Al<sub>4</sub>NAs<sub>2</sub>Sb (#82) by PET-MAD-S 1.6 (machine-learned potential) → bulk elastic modulus 82 GPa
RbAgGe<sub>2</sub> (rubidium silver germanide) (#123) by AM05 (remark: doubtful) → static dielectric constant ε<sub>0</sub> 6.9
LiMgAgTe<sub>2</sub> (lithium magnesium silver telluride) (#119) by r²SCAN0 → theoretical E<sub>g</sub> 2.59 eV
CsSiSe<sub>3</sub> (#2) by DFT (r2SCAN) → lowest optical phonon frequency at Γ (imaginary shown as negative) 33.89 cm^-1, average high-frequency dielectric constant 4.860, mean long-wavelength refractive index 2.204
intermetallic Pt<sub>2</sub>Al<sub>3</sub> (#166) by HISS (remark: doubtful) → density of states within about 0.2 eV of the Fermi energy 0.227 states/eV per atom
Li<sub>3</sub>TaSe<sub>2</sub>Te<sub>2</sub> (#35), uniaxial ε_[010] = +1.5%, ε<sub>⊥</sub> = 0 by DFT (r2SCAN) → lowest optical phonon frequency at Γ (imaginary shown as negative) 40.88 cm^-1, average high-frequency dielectric constant 3.597, mean long-wavelength refractive index 1.897
CuSnAs (copper tin arsenide) (#186) by hybrid DFT (HSE06) → ΔE<sub>f</sub> 0.10 eV atom⁻¹
ordered Hg<sub>0.5</sub>Cd<sub>0.5</sub>Se<sub>0.5</sub>Te<sub>0.5</sub> (#24) by DFT (r2SCAN) → density 6.684 g/cc, average nearest-neighbor distance ⟨d<sub>NN</sub>⟩ 2.720 angstrom, unit-cell parameter a 6.374 angstrom, unit-cell parameter b 6.377 angstrom, lattice constant c 12.70 angstrom, mean distance d<sub>avg</sub> of the 4 nearest atoms from the Hg site 2.769 angstrom
ordered Ba<sub>0.5</sub>Ca<sub>0.5</sub>ZnSi (#164) by HSEsol → mean atomic volume 23.2 Å³ per atom
ZnGa<sub>2</sub>Se<sub>4</sub> (zinc gallium selenide) (#121), lattice parameters set to ZnIn<sub>2</sub>Se<sub>4</sub> values by DFT (r2SCAN) → average nearest-neighbor distance ⟨d<sub>NN</sub>⟩ 2.504 angstrom, mean distance d<sub>avg</sub> of the 4 nearest atoms from the Ga site 2.502 angstrom
ordered Cd<sub>0.5</sub>Zn<sub>0.5</sub>Se (#160), -2% (0001) biaxial strain by DFT (r2SCAN) → strain energy E<sub>s</sub> 7.002 meV/atom, ⟨σ<sub>∥</sub>⟩ (tension positive) -2.107 GPa
intermetallic Zr<sub>2</sub>FeRh (#65) by MACE-MPA-0 (machine-learned potential) → highest Γ-point phonon frequency of the simulation cell 216.8 cm^-1
intermetallic Hf<sub>3</sub>RuCd<sub>2</sub> (#123) by r²SCAN-L → mean atomic volume 19.7 Å³ per atom
Cs<sub>2</sub>NaInI<sub>4</sub> (cesium sodium indium iodide) (#10) by r²SCANh → theoretical lowest direct band-gap energy E<sub>dir</sub> 3.708 eV
chalcopyrite AgAlTe<sub>2</sub>, ε_[110] = -1.6%, uniaxial by PET-OMAD-S (machine-learned potential) → strain energy E<sub>s</sub> 1.214 meV/atom, uniaxial stress σ (positive in tension) -0.805 GPa
chalcopyrite BeSiN<sub>2</sub>, +1.5% biaxial (100) strain at constant perpendicular cell length by PET-OMat-S (machine-learned potential) → strain energy E<sub>s</sub> 6.054 meV/atom, ⟨σ<sub>∥</sub>⟩ (tension positive) 7.420 GPa
CuGeNO (Pmc21) by r²SCAN+D3(BJ)-ATM → ΔE<sub>f</sub> -0.64 eV atom⁻¹
LiYTe<sub>2</sub> (lithium yttrium telluride) (#156) by TM → ΔE<sub>f</sub> -1.33 eV atom⁻¹
CsPbBiI<sub>6</sub> (cesium lead bismuth iodide) (#149) by PBEsol+D3(BJ) → average high-frequency dielectric constant 4.239, mean long-wavelength refractive index 2.059, extraordinary minus ordinary refractive index -0.309
SrGe2 (R-3m) by SCAN → density of states within about 0.2 eV of the Fermi energy 0.142 states/eV per atom
KSeBiS (Cm) by DFT (LDA) → effective mass of electrons 0.22 m₀
K<sub>2</sub>Li<sub>2</sub>TiSe<sub>4</sub> (potassium lithium titanium selenide) (#12) by HSE12 (remark: doubtful) → hole conductivity effective mass (directional harmonic mean) 0.495 m₀
intermetallic PtAuAl<sub>4</sub> (#123) by hybrid DFT (HSE06) (remark: doubtful: the k-mesh, or the interpolation on it, may be too coarse) → highest Γ-point phonon frequency of the simulation cell 335.5 cm^-1
HfV<sub>2</sub>C<sub>2</sub> (hafnium vanadium carbide) (#166) by hybrid DFT (HSE06) (remark: without LO-TO splitting) → ω<sub>max</sub>(Γ) 656 cm^-1
intermetallic ScZrGa<sub>4</sub> (#216) by DFT (r2SCAN) → electron-phonon coupling strength λ 0.143, electronic mean free path at T = 300 K 10.64 nm
Cs<sub>2</sub>K<sub>3</sub>LiF<sub>6</sub> (cesium potassium lithium fluoride) (#5) by DFT (r2SCAN) (remark: without LO-TO splitting) → ω<sub>max</sub>(Γ) 407 cm^-1
NbNi3 (Pmmn), +2% uniaxial strain along [010], other dimensions held by DFT (r2SCAN) → lowest optical phonon frequency at Γ (imaginary shown as negative) 139.9 cm^-1
intermetallic TiNbIn (#107) by HSE03 → mean atomic volume 18.7 Å³ per atom
Cd<sub>3</sub>GeN (#221) by PET-OMat-S (machine-learned potential) → ΔE<sub>f</sub> 0.52 eV atom⁻¹
orthorhombic CsPbBr3 (Pnma) by DFT (r2SCAN) → mean atomic volume 38.5 Å³ per atom; vs observed: volume = 39.66 Å³/atom (293 K, diffraction)
Ti<sub>3</sub>VAl<sub>2</sub>N<sub>2</sub> (titanium vanadium aluminum nitride) (#156) by r²SCAN+SOC → density of states within about 0.2 eV of the Fermi energy 0.525 states/eV per atom
Li2InYSe4 (P2/m) by r²SCAN+D3(BJ) → hole conductivity effective mass (directional harmonic mean) 0.578 m₀